First-principles data

the study of a defect (r2SCAN, against HSE06's band edges) predicts that interstitial F in Ag2CdSnTe4 in I-42m has an E$_f$(defect) at E$_F$ = (E$_V$ + E$_C$)/2 for the most favorable chemical potentials of 0.84 eV and an interstitial E$_f$ at E$_F$ = E$_g$/2 (elemental chemical potential) of -2.44 eV.
HSE predicts that LiGaSe$_2$ in I$\bar{4}$2d has a theoretical minimum direct band gap of 3.17 eV and a theoretical E$_g$^SOC of 3.07 eV. When it is measured, the band gap is 3.3 eV (powder, diffuse reflectance) and the band gap is 3.4 eV (powder, optical band gap).
HSE06 with spin-orbit coupling where it matters, over all directions gives Mg2SnGeN4 in Pmn21 a CBM effective mass of 0.22 mₑ.
r²SCAN gives Zr$_2$ZnAs in P2$_1$/m a net magnetization of 0.00 μ_B/atom.
r²SCAN predicts that a (211) slab of A15 Mo$_3$Sn has a vacuum work function of 4.30 eV.
r2SCAN+U gives TiV$_3$O$_9$ in C2/m a formation energy per atom of -2.53 eV atom⁻¹.
GGA-PBEsol gives Ni4Cu5 in I4/mmm (remark: the magnetic order is undecided) a maximum on-site magnetic moment of 0.14 Bohr magnetons, a magnetization of 0.06 T, a magnitude of the spin polarization at the Fermi level of 36 % and a ferromagnetic stabilization energy relative to the lowest competing magnetic order of 0.0 meV per magnetic atom.
r²SCAN predicts that ZrCu$_2$Zn in Fm$\bar{3}$m has a volumetric mass density of 8.06 g/cm^3, an E$_{compound}$ − E$_{competing}$ phases of -3 meV atom⁻¹, an energy of cohesion of 3.99 eV atom⁻¹ and a density of states at the Fermi energy of 0.31 per eV per atom.